{"formula": "monoclinic Ta2NbW3", "sg": "Pm, No. 6", "xc": "DFT-LDA", "density of states N(E) averaged over approximately E_F ± 0.4 eV [states/eV per atom]": 0.622, "mixing energy relative to NbW and TaW in the Amm2 structure [meV per atom]": -9.419}
{"formula": "orthorhombic TiCrTa2O8", "sg": "Imm2, No. 44", "xc": "r2SCAN+rVV10", "net spin moment [μB/atom]": 0.3}
{"formula": "monoclinic Ag2CuAl (010)", "sg": "Cm, No. 8", "case": "film thickness 8.9 Å", "xc": "DFT-LDA", "electron work function [eV]": 4.1}
{"formula": "SrMgSeTe", "sg": "R3m", "xc": "HSE06@PBE", "theoretical width of the largest electronic gap close to E_F [eV]": 2.541, "theoretical HOMO-LUMO gap [eV]": 2.541}
{"formula": "shandite-type Pd3Pb2S2", "case": "As_Pb (6-fold site), doped with 12.5% arsenic", "xc": "GGA-PBEsol", "unit-cell parameter a [angstrom]": 5.968, "c-axis lattice parameter [angstrom]": 13.51, "avg. dopant–NN distance (6 neighbors) [angstrom]": 2.647, "atomic volume change ΔΩ/Ω_0 [%]": -1.325}
{"formula": "cubic Sc3InN4", "sg": "Pm-3m, No. 221", "xc": "r²SCAN", "volume [A^3/atom]": 12}
{"formula": "HfZrGe2O8", "sg": "C2", "case": "neutral F interstitial, 24-atom cell", "xc": "HSE06@PBE", "theoretical width of the largest electronic gap close to E_F [eV]": 4.455, "theoretical HOMO-LUMO gap [eV]": 1.106, "net spin magnetic moment per cell [Bohr magnetons]": 1, "maximum local spin moment [Bohr magnetons]": 0.194}
{"formula": "AuCu3-type LaBi3", "xc": "GGA-PBE", "unit-cell parameter a [angstrom]": 5.025, "calculated density [g/cm3]": 10.02, "average nearest-neighbor distance [angstrom]": 3.553, "minimum distance between any two atoms [angstrom]": 3.553, "measured": "a = 4.99 Å"}
{"formula": "HfSnS2Se2", "sg": "P3m1", "case": "F substituting for S (next to 3 Hf), 1 in 8", "xc": "rVV10", "remark": "doubtful", "net spin magnetic moment per cell [Bohr magnetons]": 0.231, "maximum local spin moment [Bohr magnetons]": 0.021}
{"formula": "cubic Si3Ge5", "sg": "P-43m, No. 215", "xc": "GGA-PBEsol", "highest phonon frequency at q = 0 for the cell used in the calculation [1/cm]": 400.3, "mixing enthalpy (reference states: Ge and Si, both in space group Fd-3m) [meV per atom]": 11.98}
{"formula": "hexagonal Ta2VN3", "sg": "P-6, No. 174", "case": "Nb_Ta (6-fold site), -2.25% equibiaxial strain parallel to (0001), Nb doping level 25%", "xc": "GGA-PBE", "remark": "doubtful", "density of states N(E) averaged over approximately E_F ± 0.4 eV [states/eV per atom]": 0.206}
{"formula": "tetragonal Sc2AsPO8", "sg": "I-4m2, No. 119", "xc": "GGA-PBEsol", "calculated density [g/cm3]": 4.054, "average nearest-neighbor distance [angstrom]": 1.713, "unit-cell parameter a [angstrom]": 6.674, "c-axis lattice parameter [angstrom]": 5.956, "mean bond length at the P site for 4-fold coordination [angstrom]": 1.551, "mean bond length at the As site for 4-fold coordination [angstrom]": 1.699}